When Cr2Mn2Sn2C (I4/mmm, tetragonal) is calculated with the learned potential PET-OMATPES, at its own relaxed structure and not DFT's, the volume after relaxation with a machine learning potential is 16.73 A^3/atom, the MLFF-predicted E_form after MLFF relaxation is -0.075 eV atom⁻¹ and the machine-learned force field energy above the hull of competing phases at MLFF-optimised geometries is 44 meV atom⁻¹.
When NaOs3O9 (P-3m1, trigonal) is calculated with r²SCAN, the formation energy per atom is -1.19 eV atom⁻¹.
We ran r²SCAN on KVBr3 (P63/mmc, hexagonal) and found that its formation energy per atom is -1.57 eV atom⁻¹.
We ran r²SCAN on NbFeAs (Pnma) and found that its volumetric mass density is 8.44 g/cm³, its energy above the lowest-energy combination of other phases is 135 meV atom⁻¹, its cohesion energy is 5.05 eV atom⁻¹ and its electronic density of states at the Fermi level N(E_F) is 0.56 per eV per atom.
We ran r²SCAN+rVV10 on CaCrCl4 (I4/mcm, tetragonal) and found that its net spin moment is 0.00 μB per atom.
When RbLi2F3 (Cmc21, orthorhombic) is calculated with r²SCAN, the atomic volume is 13.1 A^3/atom.
When Rb3TaTe4 (P-421c, tetragonal) is calculated with GGA-PBE, the formation energy per atom is -0.79 eV atom⁻¹.
When BaCrSe3 (P21) is calculated with r²SCAN, the volumetric mass density is 5.04 g/cm³, the energy above the lowest-energy combination of other phases is 25 meV atom⁻¹ and the cohesion energy is 3.99 eV atom⁻¹.
When Rb3P2Br9 (P-3m1, trigonal) is calculated with r²SCAN+rVV10, the volumetric mass density is 3.99 g/cm³, the energy above the lowest-energy combination of other phases is -12 meV atom⁻¹ and the cohesion energy is 2.73 eV atom⁻¹.
When Na2SO3 (P-3, trigonal) (compare: mixture) is calculated with RPBE, the bandgap computed using the RPBE functional is 4.90 eV.
When PdSnF8 (C2/m, monoclinic) is calculated with r²SCAN, the volumetric mass density is 4.80 g/cm³, the energy above the lowest-energy combination of other phases is 57 meV atom⁻¹ and the cohesion energy is 3.37 eV atom⁻¹.
We ran r²SCAN on Np12Ir7 (R-3) and found that its formation energy per atom is -0.42 eV atom⁻¹.
When cubic K2PtBr6 (Fm-3m, cubic) is calculated with r²SCAN, the net spin moment is 0.00 μB per atom.
We ran r²SCAN+U+rVV10 on MnThBr6 (R3, rhombohedral) (remark: the magnetic order is undecided) and found that its highest magnetic moment on any atom is 4.56 Bohr magnetons, its net magnetization is 0.00 T and its FM stabilisation energy against the most favourable competing order is 0.0 meV per magnetic atom.
We ran r²SCAN, at 300 K with vibrations on ferruccite (NaBF4) (Cmcm) and found that its phonon-corrected volume V at room temperature from the r2SCAN meta-GGA is 12.21 A^3/atom. Experimentally, it has a volume of 12.11 Å³/atom (diffraction).
We ran r²SCAN+U on Be2FeF7 (Cmmm, orthorhombic) and found that its highest magnetic moment on any atom is 4.11 Bohr magnetons, its net magnetization is 0.00 T and its FM stabilisation energy against the most favourable competing order is -35.2 meV per magnetic atom.
When Be2(CO3)Br2 (P321, trigonal) is calculated with r²SCAN+rVV10, the volumetric mass density is 2.86 g/cm³ and the cohesion energy is 5.01 eV atom⁻¹.
When MnWBr4 (C2) is calculated with r²SCAN+U+rVV10, the formation energy per atom is -0.69 eV atom⁻¹.
We ran r²SCAN on Mn4Ni3Pt (I4/mmm, tetragonal) and found that its highest magnetic moment on any atom is 3.75 Bohr magnetons, its net magnetization is 0.00 T, its modulus of the electron spin polarization P(E_F) is 0.0 % and its FM stabilisation energy against the most favourable competing order is -35 meV per magnetic atom.
We ran HSE06+D3 on AgBiSeBr2 (Pnma, orthorhombic) and found that its net spin moment is 0.00 μB per atom.
We ran r²SCAN+rVV10 on PbF3 (P1) and found that its formation energy per atom is -2.33 eV atom⁻¹.
We ran r²SCAN on Cr2W2N5 (I4/mmm, tetragonal) and found that its net spin moment is 0.00 μB per atom.
We ran HSE on BaPbF4 (P4/mmm, tetragonal) and found that its calculated energy band gap is 5.31 eV.
When CrUO6 (Cccm) (no spin) is calculated with r²SCAN+U, the atomic volume is 19.6 A^3/atom.